Cu2VO4(OH) (P212121): calculated and measured properties

Volume: lab: 10.77 Å³/atom (293 K, diffraction) | calculated: DFT-r2SCAN 10.74 Å³/atom; r²SCAN+U 10.76 Å³/atom